PBE gives Ga₃Ge (C2/m, no. 12) a volume of 19 Å3/atom.
PBEsol predicts that HfCu₃ (P6₃/mmc, no. 194) has a formation energy per atom of 0.0 eV atom⁻¹.
PBE gives a sheet of MoSTe (-1% biaxial strain in its plane) an energy relative to the unstrained structure of 2.945 meV/atom and a mean in-plane stress (σxx + σyy)/2 (negative in compression) of -1.346 N/m.
LDA predicts that a two-dimensional crystal of MnS₂ (remark: not the ground state) has a mean nearest-neighbour distance of 2.266 Å, a separation of the outermost nuclei along the surface normal of 2.749 Å, an a-axis length of 3.120 Å and an average nearest-neighbor distance at the 6-coordinate Mn site of 2.266 Å.
LDA predicts that Li₄AgAlSn₂ (C2/m, no. 12) has a calculated bandgap of 0.0 eV.
PET-OMat-S (machine-learned potential) gives Ga₃Al₃P₂N₄ (Cm, no. 8) (remark: without LO-TO splitting) a top zone-centre optical mode of 628 cm^-1.
LDA gives CdMg₆Se₃Te₄ (R3m, no. 160) a formation energy per atom of -0.9 eV atom⁻¹.
BLYP predicts that Ge3HfF10 (Pmmm) has a hole conductivity effective mass (directional harmonic mean) of 1.805 m0.
r²SCAN predicts that AlInGa₆Sb₈ (F4̄3m, no. 216) (at 2 GPa) has a volume of 29 Å3/atom.
PET-OMAD-S (machine-learned potential) predicts that Mg₂SSe (R3m, no. 160) has a volume of 24 Å3/atom.
PBEsol predicts that Cs₂LiGaCl₆ (Fm3̄m, no. 225) (remark: doubtful) has a hole conductivity effective mass (directional harmonic mean) of 1.319 m0.
MACE-MPA-0 (machine-learned potential) gives Cr₄GaAlB₄ (Cmmm, no. 65) a B0 of 221 GPa.
When CaTe (Fm-3m) is measured, the volume is 31.93 Å³/atom (diffraction). MACE-MPA-0+D3(BJ) (machine-learned potential) gives rock-salt CaTe a volume of 31 Å3/atom.
PBEsol predicts that BeCrN₂ (P6₃/mmc, no. 194) has a volume of 7 Å3/atom.
Experimentally, CuInS2 (I-42d) has an electron mass of 0.16 m_e. r²SCAN gives CuAu-ordered CuInS₂ an electron effective mass m* of 0.08 m0.
r²SCAN gives MoAg (Cmmm, no. 65) (-2% biaxial strain in the (100) plane) a density of electronic states g(E) within roughly 0.2 eV on either side of the Fermi level of 0.700 states/eV per atom, a ⟨vF⟩ of 5.719 10⁵ m/s, an energy relative to the unstrained structure of 1.258 meV/atom and an average in-plane stress (σxx + σyy)/2 (tensile > 0) of -0.621 GPa.
mBJ gives CsLuTi2O6 (Amm2) a calculated bandgap of 3.3 eV.
PBE gives RhNiCu (P3m1) (on the lattice of CoNiCu) a density of electronic states g(E) within roughly 0.2 eV on either side of the Fermi level of 1.124 states/eV per atom, a ⟨vF⟩ of 3.057 10⁵ m/s, a degree of spin polarisation around EF of -21.34 % and a maximum local spin moment of 0.593 Bohr magnetons.
PBE gives Ru₂Cu (I4/mcm, no. 140) a volume of 13 Å3/atom.
MACE-MPA-0+D3(BJ) (machine-learned potential) gives BaTiO₂S (Pmm2, no. 25) (-2.4% biaxial strain in the (010) plane, other dimensions held) an energy relative to the unstrained structure of 13.01 meV/atom and an average in-plane stress (σxx + σyy)/2 (tensile > 0) of -5.323 GPa.
r²SCAN predicts that SrCaTi2O6 (P4/mmm) has a volumetric mass density of 4.520 g/cm³, a mean nearest-neighbour distance of 2.096 Å, an a-axis length of 3.886 Å, a c lattice constant of 7.769 Å and an average nearest-neighbor distance at the 12-coordinate Sr site of 2.768 Å.
r²SCAN predicts that TiRu₂NbO₈ (Cmmm, no. 65) has a total magnetic moment per atom of 0.2 μB per atom.
PBEsol gives SrGa₂ (P6/mmm, no. 191) (remark: doubtful) a density of electronic states g(E) within roughly 0.2 eV on either side of the Fermi level of 0.452 states/eV per atom and a ⟨vF⟩ of 5.299 10⁵ m/s.
PET-OMat-S (machine-learned potential) predicts that A15 V₃As (+1.5% biaxial strain in the (110) plane, other dimensions held) (remark: without LO-TO splitting) has a top zone-centre optical mode of 255 cm^-1.